Simulation summary

* LiBiO2 (R-3m): PBE (remark: without LO-TO splitting) highest phonon wavenumber at q = 0 (without LO–TO splitting) 406 cm-1
* LiH (Fm-3m), -2% biaxial strain in the (001) plane: PBEsol (remark: without LO-TO splitting) highest phonon wavenumber at q = 0 (without LO–TO splitting) 700 cm-1 [observed: unstrained LiH (Fm-3m): highest zone-centre phonon 592.4 cm⁻¹]
* GaBNAs (P-6m2), +2% uniaxial strain along [11-20]: PET-OMAD-S+D3(BJ) (machine-learned potential) (remark: without LO-TO splitting) highest phonon wavenumber at q = 0 (without LO–TO splitting) 895 cm-1
* CdZnCl4, sheet: LDA (remark: without LO-TO splitting) highest phonon wavenumber at q = 0 (without LO–TO splitting) 266 cm-1
* TaNbO₄ (tantalum niobium oxide) (P-42₁m): PET-OMat-S (machine-learned potential) (remark: without LO-TO splitting) highest phonon wavenumber at q = 0 (without LO–TO splitting) 727 cm-1
* rutile GeO₂: PBEsol (remark: without LO-TO splitting) highest phonon wavenumber at q = 0 (without LO–TO splitting) 817 cm-1 [observed: highest zone-centre phonon 873 cm⁻¹ (rutile-type, 300 K, micro-Raman spectroscopy)]
* ScPb2NbO6 (Pmm2): SevenNet-0 (machine-learned potential) (remark: without LO-TO splitting) highest phonon wavenumber at q = 0 (without LO–TO splitting) 749 cm-1
* hexagonal diamond Si, -0.5% biaxial strain in the (10-10) plane: spline MEAM (force field) (remark: without LO-TO splitting) highest phonon wavenumber at q = 0 (without LO–TO splitting) 514 cm-1 [observed: unstrained Si (4-layer polytype, P63/mmc): highest zone-centre phonon 516 cm⁻¹ (powder, Raman at room temperature)]
* zinc blende InP, -2% biaxial strain in the (001) plane: Vashishta (force field) (remark: without LO-TO splitting) highest phonon wavenumber at q = 0 (without LO–TO splitting) 334 cm-1 [observed: unstrained InP (zinc blende, F-43m): highest zone-centre phonon 305 cm⁻¹ (single crystal, 300 K, Raman scattering)]
* HfNbTi₂O₈ (hafnium niobium titanium oxide) (C2/m): MACE-MPA-0 (machine-learned potential) (remark: without LO-TO splitting) highest phonon wavenumber at q = 0 (without LO–TO splitting) 651 cm-1
* GaAlAs₂ (gallium aluminum arsenide) (P-4m2): PBEsol (remark: without LO-TO splitting) highest phonon wavenumber at q = 0 (without LO–TO splitting) 383 cm-1
* CdHgSTe (P3m1), +2% biaxial strain in the (0001) plane, other dimensions held: PW91 (remark: without LO-TO splitting) highest phonon wavenumber at q = 0 (without LO–TO splitting) 241 cm-1
* alpha-SnSe (Pnma), -2.4% biaxial strain in the (100) plane, other dimensions held: LDA (remark: without LO-TO splitting) highest phonon wavenumber at q = 0 (without LO–TO splitting) 179 cm-1
* ZrSiC2 (P3m1): PET-MAD-S 1.6 (machine-learned potential) (remark: without LO-TO splitting) highest phonon wavenumber at q = 0 (without LO–TO splitting) 914 cm-1
* TiMo₃N₄ (titanium molybdenum nitride) (P2/m): SevenNet-l3i5 (machine-learned potential) (remark: without LO-TO splitting) highest phonon wavenumber at q = 0 (without LO–TO splitting) 534 cm-1
* Ge2ZrTiO6 (I4mm): PBE (remark: doubtful: it relaxed to a cell whose proportions differ from the given one's by over 8%; without LO-TO splitting) highest phonon wavenumber at q = 0 (without LO–TO splitting) 842 cm-1